Task: estimate the LAK result for Pb2NbO8Se2Cl (P21, No. 4) (using the r²SCAN-relaxed structure).
Answer: calculated E_g (direct) 2.96 eV

Q: What does optB88-vdW give for HfB2O5 (P21/c, No. 14)?
A: The a is 4.402 Å, the lattice constant b is 6.941 Å, the length of lattice vector c is 9.011 Å and the lattice angle β is 90.77 °.
Measurements on it find a = 4.385, b = 6.906, c = 8.976 Å (X-ray diffraction, on the paper's own axes).

Task: estimate the LC-ωPBE result for KV2O13I3 (Ima2, No. 46) (using the r²SCAN-relaxed structure).
Answer: calculated E_g (direct) 7.89 eV

Q: What does HSE06 give for C14 Fe2Ta?
A: The net magnetic moment μ is 1.6 μB per atom.

Task: estimate the B3LYP result for the Y-Pb compound Y5Pb3 (P63/mcm, No. 193).
Answer: a 9.096 Å and length of lattice vector c 6.749 Å

Q: What does LDA give for natisite-type TiLi2GeO5?
A: The calculated electronic band gap is 3.7 eV.

Q: What does PBEsol give for Ba3Er2P4S16 (Pbcn)?
A: The a is 18.886 Å, the lattice constant b is 10.172 Å and the length of lattice vector c is 12.470 Å.
In experiments on it, a = 19.078, b = 10.241, c = 12.568 Å (293 K, diffraction, on the paper's own axes).

Q: What does r2SCANh give for indium(I) iodide (InI) (Cmcm, No. 63)?
A: The calculated electronic band gap is 1.9 eV.

Task: estimate the B3LYP result for russellite bismuth tungstate.
Answer: cell volume per atom 15 Å^3/atom
Experiment gives it a volume of 13.55 Å³/atom (diffraction).

Q: What does PBE give for Y3Sc2Al3O12 (Ia-3d)?
A: The a is 12.422 Å.
In the lab, it shows a = 12.271 Å (garnet).

Q: What does r2SCAN+D4 give for iron molybdenum oxide (Fe2Mo3O8) (P63mc, No. 186)?
A: The a is 5.765 Å and the length of lattice vector c is 9.871 Å.
As measured, Fe2Mo3O8 (P63mc) has a = 5.781, c = 10.06 Å (diffraction).

Q: What does HSE06 give for NaCl-type rubidium iodide (geometry optimized at the r²SCAN+rVV10 level)?
A: The calculated E_g (direct) is 4.93 eV.
Experimentally, it has a band gap of 6.24 eV (from Wannier series limit, n=1 and 2 lines, optical exciton series).